Simulation summary

WMoSi4 (space group Cmme), +1% biaxial strain in the (010) plane by CHGNet 0.3.0 (machine-learned potential) -> total energy per atom referenced to zero strain 1.399 meV atom⁻¹, mean biaxial stress (tension positive) 1.714 GPa
CdCoAs2O7 (space group C2/c) by r2SCAN -> total magnetic moment per atom 0.00 Bohr magnetons per atom
AlCl3 (aluminum chloride), 2D slab by PBEsol (remark: doubtful) -> directional harmonic mean hole mass ⟨1/mh*⟩⁻¹ 1.892 m_0
ordered W0.5Mo0.5S1.25Se0.75 (space group P3m1) by PBE+D3(BJ) -> formation energy -0.83 eV/atom
PbRu2SnO6 (space group P4/mmm), at 4 GPa by LDA -> a 3.868 angstrom, unit-cell parameter c 7.687 angstrom, density 9.008 g cm⁻³, ⟨dNN⟩ 2.084 angstrom, shortest Pb–neighbor distance in the first coordination shell 2.735 angstrom, longest Pb bond length in the first coordination shell 2.774 angstrom
CuAsF4 (space group Cmmm) by PBEsol -> cell volume per atom 13.3 Å3/atom
GePb5C2 (space group R3m) by PBE (remark: doubtful: it includes the strain energy of another functional's geometry) -> formation energy 0.79 eV/atom
YLuO3 (space group P3m1), -3% biaxial strain in the (0001) plane by r2SCAN -> relative change in the (0001) interplanar spacing 3.379 %
fluorite CdF2 (space group Fm-3m), on the lattice of CaF2 by HSE06@PBE -> calculated minimum vertical band gap 5.455 eV; vs measured: unstrained CdF2 (Fm-3m): smallest direct gap = 8.7 eV
BaPb2As2O8 (space group P1), -1% biaxial strain in the (010) plane by GLLB-SC -> calculated minimum vertical band gap 5.826 eV
SnMoS4 (space group P2/m) by r2SCAN+rVV10 -> mean first-shell distance at the S site 2.473 angstrom
2H-tungsten disulfide by GFN1-xTB (tight binding) (remark: doubtful: it relaxed to a cell whose proportions differ from the given one's by over 8%; without LO-TO splitting) -> maximum zone-center phonon frequency (no LO-TO splitting) 450 cm^-1; vs measured: highest zone-centre phonon = 438.3 cm⁻¹ (powder, 300 K, infrared reflectance)
Cd2HgZnS4 (space group P3m1), -3% uniaxial strain along [11-20], other dimensions held by HSE06@PBE -> calculated minimum vertical band gap 1.603 eV
Ag2CoGeO4 (space group P-3m1), -1% biaxial strain in the (10-10) plane by PBE+D3(BJ) -> cell volume per atom 12.6 Å3/atom
HfGeSi4N8 (space group Pm) by PBE (remark: doubtful: it includes the strain energy of another functional's geometry) -> formation energy -0.89 eV/atom
LiH2N (space group P42/ncm) by optB88-vdW -> calculated minimum vertical band gap 3.391 eV
K2NiF4-type La2CoO4, +2% uniaxial strain along [100] by PBE -> cell volume per atom 13.6 Å3/atom; vs measured: unstrained La2CoO4 (Cmce): volume = 13.50 Å³/atom (diffraction)
Pb7S4Se3 (space group R3m) by AM05 -> energy relative to the R-3m ordering with 29% unlike pairs 0.010 meV atom⁻¹
Ir2CoAl3 (space group C2/m), -1.2% uniaxial strain along [010] by PBE -> mean density of states in a window of roughly ±0.4 eV centred on EF 0.320 states/eV per atom, spin polarization near EF 15.40 %, largest local magnetic moment (spin contribution) 0.227 Bohr magnetons
Ni3Fe (space group C2/m) by PW91 -> mean density of states in a window of roughly ±0.2 eV centred on EF 1.210 states/eV per atom, ⟨vF⟩ 2.534 10⁵ m/s, spin polarization near EF -72.91 %, largest local magnetic moment (spin contribution) 2.736 Bohr magnetons; vs measured: Ni3Fe (Cu3Au type, Pm-3m): ordered moment = 2.99 μB (for Fe, ordered state)
β-quartz silica, +1.5% uniaxial strain along [1-100] by HSE06@PBE -> calculated VBM–CBM gap 7.42 eV; vs measured: unstrained SiO2 (phase not stated): band gap = 9.0 eV (300 K)
ordered Mg0.5Zn0.5O (space group P4/mmm), -4.5% uniaxial strain along [100] by PBEsol -> lowest q = 0 optical phonon frequency ν_opt (minus sign if imaginary) 181.6 cm^-1, mean electronic dielectric constant ε∞ 4.228
Ga2AsBr (space group R3m), -1% biaxial strain in the (0001) plane by rev-vdW-DF2 -> cell volume per atom 27.9 Å3/atom
CrP (space group P63/mmc), started as NiAs type by PBE (remark: doubtful: it includes the strain energy of another functional's geometry) -> total-energy difference E − E_Pnma 45.43 meV atom⁻¹